r2SCAN meta-GGA run on cubic CdAl₅O₈ [F-43m, no. 216] finished: optical transmission window width above the lowest-energy plasmon = 5.04 eV, width of the hyperbolic energy window = 0.00 eV, CIELAB chroma C*_ab = 12, lightness in CIE L*a*b* colour space = 15, CIELAB red–green component = 6, b* (yellowness/blueness) = -10
r2SCAN meta-GGA run on monoclinic Sr₂Ni [C2/m, no. 12] (remark: the magnetic order is undecided) finished: largest atom-resolved magnetic moment = 0.36 Bohr magnetons, saturation magnetic polarisation J_s = 0.03 T, magnitude of the spin polarization at the Fermi level = 0.00 %, magnetic energy difference ΔE = E_other − E_FM (lowest-energy other order) = 1 meV per magnetic atom
r2SCAN meta-GGA run on Ca3Al2Sb4 [Pnnm] finished: bulk modulus K = 42 GPa
PET-OMat run on rhombohedral MnCo₃Si₄ [R3, no. 146], temperature: 1600 finished: spread in axial thermal expansivity (largest minus smallest) from 300 to 1600 K, by molecular dynamics with a foundation-model potential = 1.8 10⁻⁶/K
r2SCAN meta-GGA run on cubic HfRh₃B(111) slab [Pm-3m, no. 221] finished: surface energy γ = 2.2 J m⁻²
DFT (PBEsol) run on monoclinic ordered MgGeAs₁.₅P₀.₅ [C2, no. 5], carriers: holes, per-atom: 0.1 finished: superconducting transition temperature at a doping of 0.1 holes per atom = 6.9 K, superconducting critical temperature T_c at a hole doping of 0.1 per atom (anisotropic theory) = 7.6 K, electron-phonon coupling constant λ at a doping of 0.1 holes per atom = 0.95, ħω_log at a doping level of 0.1 holes per atom = 9.7 meV
HSE06 hybrid DFT run on langasite-type Sr₃Al₃TaSi₂O₁₄ finished: formation energy from the elements = -3.2 eV atom⁻¹
strained cells' levels (r2SCAN, without spin-orbit coupling) run on Cu2ZnSiTe2Se2 [C2], temperature: 600, bands: hse06, carriers: electrons, doping: 19 finished: electron deformation potential = 4.1 eV
r2SCAN meta-GGA run on orthorhombic Ca₃Ga₃Al [Imm2, no. 44] finished: formation energy from the elements = -0.5 eV atom⁻¹
Meep, on r2SCAN run on tetragonal Pr₂Zn₇Al [P-4m2, no. 115] finished: wire-grid polarisation extinction ratio for 365 nm light = 30.5 dB, 365 nm transmittance as a wire-grid polarizer = 66 %
Meep, on r2SCAN with the gap of HSE06 run on tetragonal strontium stannate [I4/mcm, no. 140] finished: zone efficiency of a planar lens at 532 nm = 23.4 %
rev-vdW-DF2 run on trigonal Sn₂Te₃ [P-3m1, no. 164] finished: formation energy from the elements = -0.2 eV atom⁻¹
GLLB-SC run on monoclinic AlNbO4 [C2/m] finished: calculated difference between the direct and fundamental band gaps (GLLB-SC) = 0.20 eV
HSE06 hybrid DFT run on tetradymite (Bi₂Te₂S) finished: calculated electronic band gap = 0.7 eV [lab value: band gap 0.22 eV (polycrystal, from the Seebeck coefficient against temperature)]
r2SCAN+rVV10 run on Rh2Pt7 [C2/m] finished: bulk modulus K = 269 GPa
r2SCAN+rVV10 run on rhombohedral ordered Hg₀.₅Cd₀.₅Te(10-14) slab [R3m, no. 160] finished: surface energy γ = 0.3 J m⁻²